{"formula": "AlBiCl4", "sg": "R3, #146", "xc": "r²SCAN", "volume [Å3/atom]": 39.9}
{"formula": "TaKTeO6", "sg": "P41, #76", "xc": "HSE", "ΔH_f [eV/atom]": -1.99}
{"formula": "Ta4Sc8KC8Cl8", "sg": "R-3m, #166", "xc": "r²SCAN", "shear modulus of elasticity [GPa]": 36, "Young's modulus E [GPa]": 89}
{"formula": "NaTh2Ga2Ge2N2", "sg": "P-3m1", "xc": "r2SCAN+rVV10", "volume [Å3/atom]": 20.9}
{"formula": "FrAl2SbTe2", "sg": "P-4m2", "xc": "r2SCAN+D4", "volumetric mass density [g/cm^3]": 5.21, "decomposition energy ΔE_d (compound minus competing phases) [meV atom⁻¹]": 53}
{"formula": "NaSbSe2", "sg": "P21/c, #14", "xc": "r2SCAN+rVV10", "volumetric mass density [g/cm^3]": 4.79, "decomposition energy ΔE_d (compound minus competing phases) [meV atom⁻¹]": -55, "crystal binding energy relative to isolated atoms [eV/atom]": 3.08, "observed": "NaSbSe2 (β, NaCl type, high-temperature modification, Fm-3m): density 4.73 g/cm³ (X-ray density)"}
{"formula": "Ba12Sr4Ca7Mo8O48B", "sg": "P1, #1", "xc": "HSE", "ΔH_f [eV/atom]": -2.69}
{"formula": "GaZnMgS3Cl", "sg": "P21/c, #14", "xc": "a hybrid's calculation of manganese's light (HSE06 ΔSCF on r2SCAN+U's structure, scaled to measurement)", "E_em(Mn²⁺) [eV]": 1.57}
{"formula": "Sn5Cu6", "sg": "C2/m, #12", "xc": "GGA-PBEsol", "ΔH_f [eV/atom]": -0.03, "observed": "Sn5Cu6 (NiAs type, P63/mmc): formation enthalpy -67.1 kJ/mol"}
{"formula": "GaMnFe2", "sg": "P4/nmm, #129", "xc": "r²SCAN", "largest site-resolved magnetic moment [μB]": 3.32, "μ_0M [T]": 1.90, "Fermi-level spin polarization magnitude [%]": 50, "magnetic energy difference ΔE = E_other − E_FM (lowest-energy other order) [meV per magnetic atom]": 7}
{"formula": "Al7ZnIr8", "sg": "Pm-3m, #221", "xc": "r²SCAN", "shear modulus of elasticity [GPa]": 141, "Young's modulus E [GPa]": 356}
{"formula": "WCo3La4O12", "sg": "P21/c, #14", "xc": "r2SCAN+U", "volume [Å3/atom]": 12.8}